Computed values

We ran PET-OMAD-S (machine-learned potential) on AuGaBi2 [P4/mmm] (remark: without LO-TO splitting) and found that its ω_max(Γ) is 115 cm⁻¹. We ran LDA on orthorhombic ordered In0.8Ga0.2P0.8As0.2 [No. 44] (remark: without LO-TO splitting) and found that its ω_max(Γ) is 345 cm⁻¹. When a free-standing 2D crystal of GaTe (biaxial in-plane strain ε = +3%) is calculated with SevenNet-l3i5+D3(BJ) (machine-learned potential) (remark: without LO-TO splitting), the ω_max(Γ) is 253 cm⁻¹. When cubic LuH2 (+1% biaxial strain parallel to (111), zero out-of-plane strain) is calculated with GGA-PBE (remark: without LO-TO splitting), the ω_max(Γ) is 1161 cm⁻¹. Measurements on unstrained LuH2 (Fm-3m) find a highest zone-centre phonon of 1200 cm⁻¹ (powder, Raman spectroscopy). We ran PET-OMAD-S (machine-learned potential) on trigonal MgSnN2 [No. 156] (remark: without LO-TO splitting) and found that its ω_max(Γ) is 657 cm⁻¹. We ran Stillinger-Weber (force field) on cubic ordered HgSe0.75S0.25 [No. 215] (remark: without LO-TO splitting) and found that its ω_max(Γ) is 328 cm⁻¹. When ZrCuSi2 [P4/nmm] (-3% biaxial strain in the (001) plane) is calculated with GGA-PBE (remark: without LO-TO splitting), the ω_max(Γ) is 368 cm⁻¹. When hcp Ru [P63/mmc] (+2% biaxial strain in the (0001) plane, other dimensions held) is calculated with LDA (remark: without LO-TO splitting), the ω_max(Γ) is 262 cm⁻¹. We ran MACE-MPA-0 (machine-learned potential) on tetragonal YNbO4 [No. 119] (remark: without LO-TO splitting) and found that its ω_max(Γ) is 635 cm⁻¹. Measurements on YNbO4 (M fergusonite (monoclinic), C2/c) find a highest zone-centre phonon of 815 cm⁻¹ (powder, Raman-active modes only, Raman spectroscopy). We ran GGA-PBEsol on B20 CoSi [No. 198] (remark: without LO-TO splitting) and found that its ω_max(Γ) is 440 cm⁻¹. Experimentally, it has a highest zone-centre phonon of 423.4 cm⁻¹ (B20 cubic, single crystal, 40 K, inelastic neutron scattering). When CsCl-type AgLi [Pm-3m] is calculated with GGA-PBE (remark: without LO-TO splitting), the ω_max(Γ) is 312 cm⁻¹. When trigonal FeCuSbAs [No. 156] is calculated with PET-OMat-S (machine-learned potential) (remark: without LO-TO splitting), the ω_max(Γ) is 250 cm⁻¹.